{"compound": "ordered InTe0.5S0.5", "system": "atomically thin sheet", "method": "GGA-PBE", "electron affinity [eV]": 3.73}
{"compound": "ordered Zr0.5Ti0.5O2", "space_group": "No. 119", "system": "(100) face, 7.8 Å thick", "method": "GGA-PBEsol", "electron affinity [eV]": 4.00}
{"compound": "NaBiTe2", "space_group": "No. 166", "system": "(11-20) face, 6.8 Å thick", "method": "GGA-PBE", "electron affinity [eV]": 4.07}
{"compound": "rock-salt scandium(III) nitride", "system": "(110) face, 11.2 Å thick", "method": "r²SCAN", "electron affinity [eV]": 3.08}
{"compound": "Y2OTe2", "space_group": "No. 187", "system": "(11-20) face, 6.0 Å thick", "method": "r²SCAN", "electron affinity [eV]": 3.44}
{"compound": "lithium metagallate", "space_group": "No. 123", "system": "(110) face, 8.5 Å thick", "method": "PBE+D3(BJ)", "electron affinity [eV]": 5.03}
{"compound": "ordered Sc0.5In0.5N", "space_group": "No. 123", "system": "(110) face, 9.1 Å thick", "method": "WC", "electron affinity [eV]": 3.74}
{"compound": "InGaAlBSb4", "space_group": "Cm", "system": "(010) surface, 8.5 Å film", "method": "LDA", "electron affinity [eV]": 4.18}
{"compound": "2H-tungsten(IV) sulfide", "space_group": "No. 194", "system": "atomically thin sheet, 2 monolayers", "method": "PBE0@PBE", "electron affinity [eV]": 3.30, "observed": "WS2 (R3m): electron affinity 3.62 eV (film, 1 layer, inverse photoemission with UPS)"}
{"compound": "SnSi5", "space_group": "Imm2", "system": "(010) surface, 11.9 Å film, hydrogen-capped", "method": "GGA-PBEsol", "electron affinity [eV]": 3.76}
{"compound": "KNa2Cl3", "space_group": "No. 71", "system": "(010) face, 14.8 Å thick", "method": "r2SCAN+D3(BJ)", "electron affinity [eV]": 0.93}
{"compound": "HgCdSeTe", "space_group": "R3m", "system": "(11-20) surface, 9.1 Å film", "method": "SCAN", "electron affinity [eV]": 4.39}
{"compound": "Sc3Al2N5", "space_group": "C2/m", "system": "(100) surface, 10.4 Å film", "method": "GGA-PBE", "electron affinity [eV]": 3.41}
{"compound": "hafnium silicon selenide", "space_group": "No. 129", "system": "(100) face, 7.2 Å thick", "method": "LDA", "electron affinity [eV]": 4.81}
{"compound": "γ-CuI", "space_group": "F-43m", "system": "(110) surface, 6.3 Å film", "method": "GGA-PBEsol", "electron affinity [eV]": 3.99, "observed": "CuI (F-43m): electron affinity 3 eV"}
{"compound": "BaCdSbF", "space_group": "No. 129", "system": "(100) face, 7.0 Å thick", "method": "GGA-PBE", "electron affinity [eV]": 2.76}